[HSE06 hybrid DFT] rubidium lithium cadmium sulfide (RbLiCdS2) (I-4m2): volume = 25 Å³ per atom
[r2SCAN meta-GGA] intermetallic MgTiGa2 (P4/mmm), +1.6% [001] uniaxial strain, lateral dimensions fixed: density of states within about 0.2 eV of the Fermi level = 0.349 states/eV per atom, mean Fermi velocity = 5.601 10⁵ m/s, energy relative to the unstrained cell = 2.374 meV/atom, uniaxial stress, positive in tension = 2.876 GPa
[DFT (PBEsol)] Ga3AlAs2Sb2 (R3m): formation energy = -0.2 eV per atom
[r2SCAN meta-GGA] CdGaAlSe3Te (P1): density = 4.883 g/cm³, mean distance to the nearest neighbour = 2.476 Å, lattice constant a = 5.891 Å, lattice constant b = 5.980 Å, lattice constant c = 6.849 Å, mean distance from the Ga site to its 4 nearest neighbours = 2.477 Å
[DFT (PBEsol)] lutetium niobium oxide (Lu6NbO12) (R-3) (remark: without LO-TO splitting): highest zone-center phonon = 743 cm⁻¹
[r2SCAN meta-GGA] alpha-tungsten diphosphide: bulk modulus = 200 GPa; vs experiment: WP2 (Cmc21): bulk modulus = 234 GPa (equation-of-state fit to compression data)
[r2SCAN meta-GGA] yttrium gallium silicide (Y2GaSi2) (Immm): volume = 20 Å³ per atom
[r2SCAN meta-GGA] ordered W0.5Mo1.5Nb (P4/mmm): resistivity times mean free path, ρλ (along c) = 9.172 10⁻¹⁶ Ω m²
[DFT (PBEsol)] GaAu2Sb (R-3m): density of states within about 0.2 eV of the Fermi level = 0.410 states/eV per atom, mean Fermi velocity = 11.10 10⁵ m/s, shear modulus (Hill average) = 19.84 GPa, Young's modulus (Hill average) = 55.77 GPa, elastic constant C11 = 146.3 GPa, elastic constant C12 = 83.45 GPa
[DFT (PBEsol)] dizinc titanate (C2/m): volume = 11 Å³ per atom; vs experiment: Zn2TiO4 (P4322): volume = 10.81 Å³/atom (diffraction)
[rev-vdW-DF2] lithium tin arsenide (LiSnAs) (P3m1) (remark: without LO-TO splitting): highest zone-center phonon = 233 cm⁻¹
[r2SCAN meta-GGA] delafossite-type copper tantalum nitride, in the NaTaN2 lattice: mean distance to the nearest neighbour = 2.207 Å, mean distance from the Cu site to its 6 nearest neighbours = 2.485 Å